Calculated properties

Q: What does LDA give for monoclinic Li₄S₃OH₄ in #6 (remark: doubtful: it includes the strain energy of another functional's geometry)?
A: The formation energy is -1.09 eV/atom.

Q: What does r²SCAN give for hexagonal CaTe in #194 (P = 1.5 GPa, initial structure: wurtzite)?
A: The ρ is 3.653 g/cm^3, the ⟨dNN⟩ is 3.065 Å and the shortest distance between calcium and a neighbouring atom is 3.065 Å.
In experiments on CaTe (B1, Fm-3m) at ambient pressure, the density is 4.33 g/cm³.

Q: What does SCAN give for cubic Sc₃GaN in #221?
A: The volume per atom is 16.7 Å^3/atom.

Q: What does AM05 give for hexagonal LiSrP in #187 (ε_biax = -1.2% in the (112̄0) plane)?
A: The volume per atom is 21.8 Å^3/atom.

Task: estimate the HSE06 result for CdHg2ZnTeS3 in Cm.
Answer: calculated electronic band gap 0.51 eV

Q: What does r²SCAN give for trigonal PdAuAgSn₂ in #156?
A: The ρ is 10.45 g/cm^3, the ⟨dNN⟩ is 2.748 Å, the lattice constant a is 4.540 Å, the unit cell dimension c is 5.774 Å and the Ag-site bond length averaged over the 11 nearest neighbours is 2.930 Å.

Task: estimate the AM05 result for cubic ordered Zr₀.₅Hf₀.₅Ru in #225 (fixed ZrNbRu₂ cell).
Answer: DOS within ~0.2 eV of EF 0.224 states/eV per atom and average electron speed at the Fermi level 5.066 10⁵ m/s

Task: estimate the PBEsol result for Ag3PO4 in I-42m.
Answer: lowest optical-branch frequency at the BZ center (negative for an imaginary mode) -51.65 cm^-1

Q: What does r²SCAN give for rhombohedral Ba₂NF in #166 (remark: doubtful)?
A: The static εr is 140.2.

Q: What does r2SCAN+D3(BJ) give for trigonal BaSi2 in P-3m1?
A: The volume per atom is 25.3 Å^3/atom.
Measurements on BaSi2 (P-3m1) find a volume of 25.20 Å³/atom (diffraction).

Task: estimate the PBEsol+SOC result for Ba2MnO2Cl2 in I4/mmm (on the lattice of Sr2MnO2Cl2).
Answer: DOS within ~0.2 eV of EF 0.308 states/eV per atom, largest single-site spin moment (m_max) 4.010 μ_B and largest magnitude of the atomic orbital moment μL 0.011 μ_B

Q: What does PBEsol give for Ga3N2Sb in Cm?
A: The volume per atom is 16.0 Å^3/atom.

Q: What does PBEsol give for tetragonal LiZn₂GaO₄ in #121?
A: The electron effective mass is 0.27 m_0.

Q: What does PET-OMat-S (machine-learned potential) give for Ru3ZnGa2 in P4/mmm?
A: The volume per atom is 13.9 Å^3/atom.

Task: estimate the BEEF-vdW result for Sc2As in P4/nmm.
Answer: formation energy -0.95 eV/atom

Q: What does GAM give for hexagonal PbTe in #194 (under uniaxial strain of -1.6% in the [112̄0] direction) (remark: without LO-TO splitting)?
A: The maximum zone-center phonon frequency (no LO-TO splitting) is 96 cm^-1.
Experimentally, unstrained PbTe (rock salt, Fm-3m) has a highest zone-centre phonon of 18 cm⁻¹ (5 K, optical spectroscopy).